Calculated properties

With HISS, we obtain for a (001)-oriented slab of NbRh (thickness ≈ 11 Å, V substituted for the outermost Nb) (remark: doubtful) a work function of 4.0 eV.
With DFT-PBEsol, we obtain for Rh₈InGaAl₆ (space group #139) a density of states within about 0.4 eV of the Fermi level of 0.374 states/eV per atom and an energy of mixing from Rh4GaAl3 and Rh4InAl3 in the P4/mmm structure of 3.623 meV/atom.
Calculations on ordered Si₀.₅Ge₀.₂₅Sn₀.₂₅(100) surface (space group #40) (H-terminated 8.0 Å slab) with sX-LDA yield a theoretical band gap of 1.2 eV.
Calculations on a Va_{Sc}⁰ center (site 3 of 3) in Sc₅SbTe₅ (space group #2) (pure-element reservoirs, 33-atom supercell) with DFT-HSE06 (remark: doubtful: it includes the strain energy of another functional's geometry) yield a defect formation energy of 1.2 eV.
With DFT-r2SCAN, we obtain for a Ga_{Au} center (11-fold site) in Au₂Zn₃Sn₂ (space group #194) (1-in-12 replacement) a lattice constant a of 4.480 Å, a lattice constant c of 15.97 Å, a mean distance from the doped site to its 11 nearest neighbours of 2.803 Å and a change in volume per atom of 0.115 %.
Calculations on an Au_{Pd} center in SrCa₂YPd (space group #10) (1-in-6 replacement) with r²SCAN+SOC yield a density of states within about 0.4 eV of the Fermi level of 0.884 states/eV per atom.
Experiment gives Ni3Al (Pm-3m) a = 3.57 Å (property table) and a density of 7.5 g/cm³. Calculations on γ′-Ni3Al (space group Pm-3m) with DFT-r2SCAN yield a lattice constant a of 3.526 Å, a density of 7.691 g/cm³, a mean distance to the nearest neighbour of 2.493 Å and a mean distance from Ni to its 12 nearest neighbours of 2.493 Å.
Calculations on a vanadium-on-W substitution in a sheet of WMoS₃Se (1-in-6 replacement) with DFT-HSE06 yield a theoretical widest gap near the Fermi level of 1.981 eV and a theoretical gap between filled and empty levels of 0.000 eV.
With DFT-HSE06, we obtain for a neutral O interstitial in Y2In3Al3N8 (space group P-4) (32-atom cell, from the pure elements) (remark: doubtful: it includes the strain energy of another functional's geometry) a defect formation energy of 0.0 eV.
With DFT-PBEsol, we obtain for TaNbSi(110) surface (space group #69) (t_film = 8.8 Å) a density of states within about 0.2 eV of the Fermi level of 0.758 states/eV per atom.
With DFT-PBEsol, we obtain for Ru₂CoNi₃(11-20) surface (space group #156) (t_film = 6.5 Å) a net moment of 0.5 μB per atom.
Calculations on an O_{N} center (site 2 of 8) in In₃GaAl₄N₈ (space group #156) (1-in-32 replacement) with DFT-HSE06 (remark: doubtful) yield a substitution energy of -1.6 eV.
With DFT-r2SCAN, we obtain for Ca₂Zn₇Cu₅Ge₄ (space group #42) a density of states within about 0.4 eV of the Fermi level of 0.275 states/eV per atom and an energy of mixing from CaCu6Ge2 and CaZn6Ge2 in the P4/mmm structure of -35.47 meV/atom.
Calculations on a neutral Pd vacancy (site 1 of 4) in Ca2MnPd7P3 (space group I-4m2) (26-atom cell) with DFT-PBEsol yield a mean outward shift of the defect site's first shell of neighbours of -0.036 Å and a largest shift of a host atom of 0.088 Å.
With r²SCAN+SOC, we obtain for Lu substituting for Y (next to 3 P and 3 Te) in Y8P3Te4Se (space group R-3m) (1 in 16) a density of states within about 0.4 eV of the Fermi level of 0.358 states/eV per atom.
With DFT-PBEsol, we obtain for the (11-20) surface of LuAgSn (space group P63mc) (9.2 Å film) a work function of 4.0 eV.
With DFT-r2SCAN, we obtain for RbZnInAs₂ (space group #12) a lattice constant a of 13.77 Å, a lattice constant b of 4.301 Å and a lattice constant c of 9.983 Å.
Calculations on MgPb₂S₂Se(11-20) surface (space group #156) (t_film = 8.1 Å) with DFT-r2SCAN yield an ionization potential of 5.2 eV.
In the lab, undoped CuInS2 (chalcopyrite, I-42d) shows a band gap of 1.53 eV (300 K). Calculations on a Hg_{In} center in CuAu-ordered copper indium disulfide (1-in-8 replacement) with DFT-HSE06 yield a theoretical widest gap near the Fermi level of 1.119 eV and a theoretical gap between filled and empty levels of 0.000 eV.
As measured, undoped Cu2ZnSnSe4 (I-4) has a band gap of 1.0 eV. With DFT-HSE06, we obtain for a Te_{Sn} center in kesterite copper zinc tin selenide (1-in-4 replacement) a theoretical widest gap near the Fermi level of 0.687 eV and a theoretical gap between filled and empty levels of 0.687 eV.
Calculations on a Cu_{Zn} center in antiperovskite Ni₃ZnC (1-in-8 replacement) with DFT-PBEsol yield a density of states within about 0.4 eV of the Fermi level of 0.700 states/eV per atom.
Calculations on a Ge_{Al} center in Sc₂GaAlN₄ (space group #82) (1-in-4 replacement) with DFT-r2SCAN yield a lattice constant a of 4.707 Å, a lattice constant c of 9.116 Å, a mean distance from the doped site to its 4 nearest neighbours of 1.883 Å and a change in volume per atom of 0.314 %.
Calculations on the (110) surface of BaSr2Zn (space group P4/mmm) (11.2 Å film) with DFT-HSE06 yield a density of states within about 0.2 eV of the Fermi level of 1.053 states/eV per atom.
With DFT-PBEsol, we obtain for zinc metatitanate (ZnTiO₃) (space group #36) a volume of 10 Å³ per atom.